DFT results

rev-vdW-DF2 gives Mo2CoB2 (Immm, #71) a density of states within about 0.2 eV of the Fermi level of 0.537 states/eV per atom.

LDA gives Cu6SnWSe4S4 (Imm2) a volume of 19.9 Å³/atom.

r2SCAN+D3(BJ) gives SrPtTeO6 (P312) (-1.5% biaxial strain in the (0001) plane) a lowest optical phonon at the zone centre (negative if imaginary) of 129.9 cm⁻¹, a mean electronic relative permittivity of 3.993, a long-wavelength refractive index (mean over directions) of 1.998 and a birefringence (extraordinary less ordinary index) of -0.357.

HSE06+D3(BJ) predicts that Re3S5Te (Cm, #8) has a volume of 17.4 Å³/atom.

r²SCAN predicts that rock-salt ScP (Fm-3m) has a lattice constant a of 5.319 Å, a density of 3.351 g/cm³, a mean distance to the nearest neighbour of 2.660 Å and a mean distance from P to its 6 nearest neighbours of 2.660 Å. In the lab, it shows a = 5.313 Å (NaCl type, powder) and a density of 3.28 g/cm³ (X-ray).

PBEsol predicts that BaAg2HfSeS3 (P1, #1) has a density of 5.942 g/cm³, a mean distance to the nearest neighbour of 2.521 Å, a lattice constant a of 6.374 Å, a lattice constant b of 6.409 Å, a lattice constant c of 6.421 Å and a mean distance from Se to its 2 nearest neighbours of 2.522 Å.

HSE06 gives AgZn3 (I4/mmm, #139) (with the lattice vectors of PdZn3) (remark: doubtful) a mean Fermi velocity of 13.30 10⁵ m/s.

r²SCAN predicts that SrPb3S4 (Cmmm) has a formation energy of -1.14 eV/atom.

vdW-DF-cx gives Au3Ag (Pmm2) (at 1.5 GPa) a density of states within about 0.2 eV of the Fermi level of 0.334 states/eV per atom and a mean Fermi velocity of 10.10 10⁵ m/s.

PBEsol gives ordered Mg0.5Hg0.5S0.25Se0.75 (P3m1, #156) (remark: without LO-TO splitting) a highest zone-center phonon frequency of 340 cm-1.

HSE06 gives ScTaGa (P4/nmm, #129) a calculated band gap of 0.00 eV.

SOGGA gives NaCuZnSnSe4 (I-4) a formation energy of -0.46 eV/atom.

PBEsol gives B2Se2ClF (Amm2) (remark: doubtful: it includes the strain energy of another functional's geometry) an energy of mixing from BSeF and BSeCl in the Amm2 structure of -6.139 meV/atom.

PBEsol predicts that YGa (Cmcm, #63) has a volume of 23.2 Å³/atom. In the lab, YGa (Cmcm) shows a volume of 23.79 Å³/atom (diffraction).

optB88-vdW predicts that WAlSe4 (C2/m, #12) (remark: doubtful: it includes the strain energy of another functional's geometry) has a formation energy of -0.48 eV/atom.

SCAN gives Y2CoNiIn4 (Amm2, #38) (remark: doubtful: it includes the strain energy of another functional's geometry) a formation energy of -0.50 eV/atom.

rVV10 gives ordered ZrS1.5Te0.5 (P3m1, #156) (-0.5% equibiaxial strain in (0001)) a volume of 24.9 Å³/atom.

PBEsol+D3 gives ordered HgSe0.5S0.5 (Cmmm, #65) a formation energy of -0.22 eV/atom.

HLE17 gives ordered Ga0.5Al0.5P0.75Sb0.25 (R3m, #160) a hole mass (harmonic mean over directions) of 0.302 m_e.

r2SCAN+D4 predicts that Ga2S3 (Cm) has a calculated band gap of 2.00 eV. When Ga2S3 (Cc) is measured, the band gap is 3.4 eV.

PET-OMAD-S+D3(BJ) (machine-learned potential) predicts that ordered AgIn0.5Ga0.5SeTe (C2, #5) (+1% equibiaxial strain in (001)) has a lowest optical phonon at the zone centre (negative if imaginary) of 12.39 cm⁻¹.

LDA gives Hf3Bi (Pm-3n, #223) a calculated band gap of 0.00 eV.

LDA gives CaAuAs (P63mc, #186) (remark: doubtful: it includes the strain energy of another functional's geometry) a formation energy of -0.90 eV/atom.

SOGGA11 gives SrIn5 (P6/mmm, #191) a density of states within about 0.2 eV of the Fermi level of 0.511 states/eV per atom.

rVV10 gives SnB2O3Cl2 (P31m) a formation energy of -1.71 eV/atom.

PBEsol gives NaGaGeSe2S2 (C2, #5) a calculated band gap of 2.25 eV.

HSE06 predicts that CoC2N2S2 (C2/m, #12) (pressurized to 0.5 GPa) has a net magnetic moment of 0.43 μB/atom.

revTPSS predicts that GeSi8C (R3m, #160) has a density of states within about 0.2 eV of the Fermi level of 0.068 states/eV per atom.

PBEsol+SOC predicts that Hf2Mn3Fe (R-3m, #166) has a density of states within about 0.2 eV of the Fermi level of 0.960 states/eV per atom, a largest spin moment on one atom of 1.459 μB and a largest orbital moment on one atom, in size of 0.054 μB.

HSE06 gives RuRh2Al3 (P4/mmm, #123) an elastic constant C33 of 411.3 GPa, an elastic constant C44 of 119.7 GPa, a Poisson's ratio (Hill average) of 0.256, a longitudinal speed of sound in a polycrystal of 6.904 km/s, a transverse speed of sound in a polycrystal of 3.956 km/s and an elastic Debye temperature of 555.3 K.

HSE06 gives BaAgAuSiSe4 (C2, #5) a mean electron effective mass of 0.25 m_e.

HSE06 predicts that ordered Mg0.6Zn0.4O (I4/mmm, #139) (strained +3.6% in shear between [001] and [100]) has a calculated smallest direct gap of 4.782 eV.